Calculated properties

formula & space group & case & functional & remark & result & expt. \\
\hline
ZnSiN$_{2}$ & R3m & (11-20) surface, 9.3 Å thin film & PBE+D3 & - & electron affinity 4.27 eV & - \\
TiSi$_{2}$O$_{6}$ & C222 & neutral Si vacancy defect (Vac$_{Si}$), 36-atom simulation cell & GGA-PBEsol & - & mean outward shift of the defect site's first shell of neighbours -0.297 Å; largest shift of a host atom 1.210 Å & - \\
Zr4Co4BiSb3 & P-43m & - & PET-OMat-S (machine-learned potential) & - & formation energy -0.67 eV/atom & - \\
LiPdGaCl$_{6}$ & P-31c & - & vdW-DF & - & density of states within about 0.4 eV of the Fermi level 0.493 states/eV per atom & - \\
FeCoAl$_{2}$ & Fm-3m & - & EAM (force field) & - & volume 13.2 Å³/atom & - \\
Tl$_{2}$SnCl$_{6}$ & Fm-3m & (111) surface, 11.9 Å thin film & GGA-PBE & - & calculated band gap 2.62 eV & - \\
La$_{3}$Pt$_{2}$ & R-3 & - & GGA-PBEsol & - & volume 26.7 Å³/atom & - \\
β-Sn$_{3}$N$_{4}$ & P6$_{3}$/m & - & GGA-PBEsol & doubtful: the gap is so narrow that the bands may be crossed or inverted & calculated band gap 0.13 eV & Sn3N4 (Fd-3m): band gap = 1.6 eV (powder, soft X-ray absorption and emission spectroscopy) \\
Sc$_{2}$InGaO$_{6}$ & R3 & - & GGA-PBE & doubtful: it includes the strain energy of another functional's geometry & energy of mixing from ScInO3 and ScGaO3 in the R32 structure -0.448 meV/atom & - \\
cubic BAs & - & (110) surface, 5.1 Å thin film & LDA & doubtful: it includes the strain energy of another functional's geometry & surface energy 1.87 J/m2 & - \\
Sc$_{4}$Ir$_{7}$Si$_{6}$ & Im-3m & neutral He in an interstitial position (He$_{i}$), 34-atom simulation cell & r²SCAN & - & largest shift of a host atom 0.629 Å & - \\
HfTiN$_{2}$ & Pmmn & (001) surface, 12.5 Å thin film & GGA-PBE & - & mean distance to the nearest neighbour 2.138 Å; distance between the film's outermost nuclei 10.64 Å; shortest distance between two atoms 2.058 Å & - \\
CdI2-type HfSe$_{2}$ & - & nanosheet, 3-layer & PBE+D3(BJ) & - & electron effective mass 0.33 m_e & - \\
Cs$_{4}$ZnHgCl$_{8}$ & Pm & - & GGA-PBEsol & - & energy of mixing from Cs2HgCl4 and Cs2ZnCl4 in the P21 structure 1.266 meV/atom & - \\
Ta$_{2}$O$_{5}$ & Cmmm & substitutional N impurity at the O site (N$_{O}$) (site 3 of 3), 10% N-doped, under +0.8% (001) epitaxial strain & B3LYP+D3(BJ)-ATM & doubtful & calculated widest gap near the Fermi level 2.822 eV & undoped Ta2O5 (phase not stated): band gap = 4.2 eV (300 K) \\
MgZnO2 & Pmc21 & Cu substituting for Zn, 1 in 8 & HSEsol & - & calculated gap between filled and empty levels 2.996 eV; net spin moment of the cell 1 μB; largest spin moment on one atom 0.758 μB & - \\
wurtzite GaN & P6$_{3}$mc & with +0.75% equibiaxial strain applied parallel to (0001) & HSEsol & - & calculated widest gap near the Fermi level 2.811 eV; calculated gap between filled and empty levels 2.811 eV & unstrained GaN (wurtzite, P63mc): band gap = 3.44 eV (300 K) \\
ScNbInC & P63mc & (10-10) surface, 14.1 Å film & GGA-PBE & - & work function 3.35 eV & - \\
nisbite (NiSb$_{2}$) & - & (010) surface, 12.5 Å thin film & r²SCAN & - & mean distance to the nearest neighbour 2.508 Å; distance between the film's outermost nuclei 11.28 Å; shortest distance between two atoms 2.465 Å & - \\
rock-salt KI & - & - & LDA & - & volume 39.9 Å³/atom & volume = 43.78 Å³/atom (diffraction) \\
InGaSbBi & R3m & (11-20) surface, 4.5 Å thin film & GGA-PBEsol & - & surface energy 0.33 J/m2 & - \\
C54-TiSi$_{2}$ & - & - & GGA-PBEsol & - & lattice constant a 4.760 Å; lattice constant b 8.176 Å; lattice constant c 8.502 Å & a = 4.8, b = 8.27, c = 8.55 Å (quoted from Rosenkranz and Frommeyer, on the paper's own axes) \\
CuInTe2 & I-42d & (110) surface, 6.7 Å film & GGA-PBEsol & - & electron affinity 4.39 eV & - \\
SnSi4C5 & P3m1 & Ge substituting for Sn, 1 in 4 & r²SCAN & - & substitution energy -1.91 eV & - \\
Mg6HgSn & P4/mmm & - & PW91 & - & density of states within about 0.4 eV of the Fermi level 0.378 states/eV per atom & - \\
Fe$_{3}$CoNi$_{3}$ & Imm2 & - & MACE-MPA-0 (machine-learned potential) & without LO-TO splitting & highest zone-center phonon 236 cm-1 & - \\
LuN & Fm-3m & (001) surface, 11.9 Å film & GGA-PBE & - & work function 3.11 eV & - \\
full-Heusler FeCo$_{2}$Ge & - & neutral Fe vacancy defect (Vac$_{Fe}$), 32-atom simulation cell & GGA-PBEsol & doubtful & density of states within about 0.4 eV of the Fermi level 0.624 states/eV per atom; spin polarisation near the Fermi level -27.43 %; net spin moment of the cell 38.69 μB & - \\
Al$_{2}$NP & R3m & neutral H in an interstitial position (H$_{i}$), pure-element reservoirs, 28-atom supercell & PET-OMat-S (machine-learned potential) & - & formation energy 0.48 eV & - \\
WMoO$_{6}$ & Pm & - & HSE06 & - & calculated band gap 2.61 eV & - \\
Ga$_{4}$TeSe$_{3}$ & P2/m & nanosheet, thickness 1 layer & r²SCAN & doubtful & ionization potential 5.66 eV & - \\
FeCo2Ni3 & P4mm & - & GGA-PBEsol & - & formation energy 0.00 eV/atom & - \\